Within PBEsol, TlYbF3 in Pm-3m is found to have a B0 of 72 GPa. Within PBEsol, LaZnGa in C2/m is found to have a B0 of 63 GPa. Within PET-OMat-S (machine-learned potential), WSn2O6 in P42/mnm is found to have a B0 of 186 GPa. Within PET-OMat-S (machine-learned potential), W3Si2 in P4/mbm (at the lattice parameters of Nb3Si2) is found to have a B0 of 146 GPa. Within LDA, Bi2CN2O2 in P-3m1 is found to have a B0 of 113 GPa. Al2SnS in I-42d was studied in r2SCAN, where its B0 equals 57 GPa. Within PBEsol, CdB2O4 in Cccm is found to have a B0 of 130 GPa. PbZn2O3 in Immm was studied in HSE06, where its B0 equals 135 GPa. MgRh4Al3 in I4/mmm was studied in PET-MAD-S 1.6 (machine-learned potential), where its B0 equals 169 GPa. Within PBEsol, Lu5CSe4 in I4/m is found to have a B0 of 92 GPa. Within rVV10, L12 Pt3Ge in Pm-3m is found to have a B0 of 185 GPa. MgGeSe2 in P4/mmm was studied in r2SCAN, where its B0 equals 65 GPa. Within MACE-MPA-0 (machine-learned potential), PdCu in Pmmn is found to have a B0 of 148 GPa. Within r2SCAN+rVV10, SiSb4Se7 in P-3m1 is found to have a B0 of 38 GPa. MnTiF6 in Fm-3m was studied in LDA, where its B0 equals 99 GPa. Within PET-MAD-S 1.6+D3(BJ) (machine-learned potential), CsNaLiSb in P21/m is found to have a B0 of 12 GPa. Within PBEsol, MgSiN2 in Cm is found to have a B0 of 178 GPa. In experiments on MgSiN2 (Pna21), the bulk modulus is 184 GPa (powder). Within PBEsol, Cr2TaHfC4 in P2/m (remark: not the ground state) is found to have a B0 of 264 GPa. Mn3Co4Al in Cmmm (Cmmm configuration, 42% heteroatomic pairs) was studied in PET-OMat-S (machine-learned potential), where its B0 equals 200 GPa. Within r2SCAN, Mo3Ru2Cu3 in R32 is found to have a B0 of 223 GPa. Within PBEsol, BaHg2P2 in P-3m1 is found to have a B0 of 58 GPa. InAlAsSb in Pmc21 was studied in PET-OMAD-S (machine-learned potential), where its B0 equals 52 GPa. Ta6FeC3S6 in C2/m was studied in MACE-MPA-0 (machine-learned potential), where its B0 equals 154 GPa. Within SevenNet-0 (machine-learned potential), In2Ge2S7 in Fd-3m is found to have a B0 of 85 GPa. ZrIr2Si2 in I4/mmm was studied in SevenNet-l3i5 (machine-learned potential), where its B0 equals 222 GPa. Within PET-OMAD-S (machine-learned potential), B5Al2As3Sb4 in R3m is found to have a B0 of 83 GPa. UPd4Sn in F-43m was studied in MACE-MPA-0 (machine-learned potential), where its B0 equals 134 GPa. CuAg3 in Pm-3m was studied in PET-OMat-S (machine-learned potential), where its B0 equals 95 GPa. AsI2 in P-1 was studied in PBEsol+D3, where its B0 equals 25 GPa. K2Li2SeTe in P4mm was studied in SevenNet-0 (machine-learned potential), where its B0 equals 19 GPa. V4C2SnPb in P-6m2 was studied in PBEsol, where its B0 equals 149 GPa. Within HSE06, Sn2HfO4 in P42/mbc is found to have a B0 of 62 GPa.